Calculated properties

1. AlN (11-20) surface, 6.3 Å film: PBE electron affinity χ 3.06 eV; vs observed: AlN (P63mc): electron affinity 1.9 eV
2. ZrHfSi2 (space group #14): PET-OMat-S (machine-learned potential) average volume per atom 17.4 Å³ per atom
3. MoSTe (space group #8), freestanding sheet, 1 layer: PBE+D2 electron affinity χ 3.86 eV
4. 4H-Cu, neutral vacancy (V_Cu) (site 1 of 2), 36-atom cell, from the pure elements: EAM (force field) E_f 1.27 eV
5. IrSi2 (space group Fm-3m), (111) surface, 9.8 Å film: vdW-DF-C09 DOS near EF (about ±0.2 eV) 0.600 states/eV per atom
6. Ga3P2N (space group #36): r2SCAN+rVV10 (remark: doubtful: it includes the strain energy of another functional's geometry) formation energy -0.48 eV/atom
7. InGaSe2 (space group P3m1), sheet, 2 layers: PBE+D3(BJ) mean nearest-neighbour (NN) spacing 2.571 Å, thickness between the outermost atoms 13.27 Å, mean interlayer distance 8.152 Å
8. PtHfS4 (space group #10): r2SCAN+D3(BJ) (remark: doubtful: the cell's symmetry or starting geometry may have kept it from a lower structure) calculated Eg^dir 1.218 eV
9. ZrTiO4 (space group I-4m2), (100) surface, 3.9 Å film: LDA+U calculated energy band gap 3.78 eV; vs observed: bulk ZrTiO4 (alloy, Pbcn): band gap 3.65 eV (diffuse reflectance at room temperature)
10. ZnMg4O5 (100) surface (space group #12), 12.9 Å film: SCAN calculated energy band gap 0.47 eV
11. AlGaSc2O6 (space group #146), Si substituting for Ga (Si_Ga), 1 in 4: r2SCAN substitution energy 0.64 eV
12. Ti2Zr3C5 (space group #12): PBE length of lattice vector a 10.22 Å, cell length b 4.588 Å, lattice parameter c 7.219 Å
13. 2H-MoTe2, freestanding sheet, 3 layers: GLLB-SC (remark: doubtful) reciprocal of the direction-averaged inverse hole effective mass 0.672 mₑ
14. Ru3Ta (111) surface (space group #221), 4.5 Å film: PBE (remark: doubtful: it includes the strain energy of another functional's geometry) surface energy γ 2.27 J/m^2
15. PtK2C2 (11-20) surface (space group #164), 10.2 Å film: PBEsol surface energy γ 0.36 J/m^2
16. CrMnSb2 (space group P-3m1), V substituting for Cr, 25% V: revPBE DOS near EF (about ±0.4 eV) 0.617 states/eV per atom, spin polarization P close to the Fermi level 18.03 %, total magnetization of the cell 23.52 μ_B, maximum local spin moment 3.433 μ_B
17. CrTi3N4 (space group #221): PBEsol DOS near EF (about ±0.4 eV) 0.406 states/eV per atom, spin polarization P close to the Fermi level 2.29 %, maximum local spin moment 1.953 μ_B
18. Mg3TeO6 (space group #148): PBEsol length of lattice vector a 8.618 Å, lattice parameter c 10.37 Å, theoretical density 4.432 g/cm3, mean nearest-neighbour (NN) spacing 1.960 Å, mean nearest-neighbour (NN) distance of tellurium for a coordination number of 6 1.931 Å; vs observed: a = 8.615, c = 10.315 Å (single crystal, X-ray diffraction), density 4.47 g/cm³ (rhombohedral Mg3TeO6 type, X-ray density)
19. corundum-type In2O3: WC calculated energy band gap 0.90 eV; vs observed: band gap 3.0 eV (corundum type, approximate)
20. LiNaSb2Se4 (space group #8): PET-OMat-S (machine-learned potential) average volume per atom 26.2 Å³ per atom
21. chalcopyrite InCuSe2 (110) surface, 12.2 Å film: PBEsol mean nearest-neighbour (NN) spacing 2.419 Å, slab thickness between the outermost nuclei 10.71 Å, minimum nearest-neighbour distance 2.310 Å
22. ZnCd3Te4 (space group #215): PBE length of lattice vector a 6.516 Å, theoretical density 5.480 g/cm3, mean nearest-neighbour (NN) spacing 2.764 Å, mean nearest-neighbour (NN) distance of tellurium for a coordination number of 4 2.823 Å
23. rutile TiO2 (110) surface, 6.5 Å film: LDA (remark: doubtful: it includes the strain energy of another functional's geometry) surface energy γ 0.66 J/m^2; vs observed: TiO2 (rutile, P42/mnm): mean surface energy 2.2 J/m² (surface enthalpy)
24. Sb4SSe2Te3 (space group #8), freestanding sheet, 1 layer: r2SCAN+D3(BJ) (remark: doubtful) ionisation energy 5.28 eV